CsCrP₂Se₇ [C2, no. 5]
functional: DFT (LDA)
total magnetic moment per atom: 0.27 μ_B/atom

Sc2CuS3Se [P-6m2], +1.5% uniaxial strain along [11-20]
functional: DFT-PBEsol
total magnetic moment per atom: 0.00 μ_B/atom

cubic CuRh₂O₄, +1% biaxial strain in the (001) plane, other dimensions held
functional: DFT-PBEsol
total magnetic moment per atom: 0.11 μ_B/atom

VMoI₆ [P3̄1m, no. 162]
functional: RPBE
total magnetic moment per atom: 0.53 μ_B/atom

Bi₂RuFeO₆ [R3, no. 146], +6.75% shear strain between [1-100] and [0001]
functional: DFT-r2SCAN
total magnetic moment per atom: 0.49 μ_B/atom

MnRhNiSn [F-43m], at 20 GPa
functional: DFT-PBEsol
total magnetic moment per atom: 1.01 μ_B/atom
observed: MnRhNiSn (L2_1 Heusler, Fm-3m) at ambient pressure: saturation moment per atom = 1.01 μB

FePd (iron palladium) [Pm3̄m, no. 221], at 1.5 GPa
functional: AM05
remark: not the ground state
total magnetic moment per atom: 1.69 μ_B/atom
observed: Fe0.5Pd0.5 (alloy, Fm-3m) at ambient pressure: saturation moment per atom = 1.604 μB

Ti3Ru2Al3 [Pmm2], +1.6% uniaxial strain along [100]
functional: DFT-r2SCAN
total magnetic moment per atom: 0.22 μ_B/atom

RuIrCo [P3m1], +2% uniaxial strain along [11-20], other dimensions held
functional: AM05
total magnetic moment per atom: 0.00 μ_B/atom

Lu₂IrNi [Fm3̄m, no. 225], on the lattice of Dy2IrNi
functional: DFT-r2SCAN
total magnetic moment per atom: 0.00 μ_B/atom

MnSiS₃, 2D sheet
functional: DFT-PBE
total magnetic moment per atom: 0.48 μ_B/atom

MnVO₄ [Cmmm, no. 65]
functional: DFT-r2SCAN
total magnetic moment per atom: 0.67 μ_B/atom

Li₂AgVO₄ [Pmn2₁, no. 31]
functional: PBE+U
total magnetic moment per atom: 0.00 μ_B/atom

RuNi₂Cu₂ [C2/m, no. 12], +3% biaxial strain in the (100) plane, other dimensions held
functional: DFT-PBEsol
total magnetic moment per atom: 0.42 μ_B/atom

RuCo [C2/m]
functional: DFT-PBE
total magnetic moment per atom: 0.50 μ_B/atom

L12 VPt₃, -0.5% biaxial strain in the (111) plane
functional: WC
total magnetic moment per atom: 0.32 μ_B/atom
observed: unstrained VPt3 (Pm-3m): saturation moment per atom = 0.025 μB (4.2 K, high-field magnetization to 150 kOe)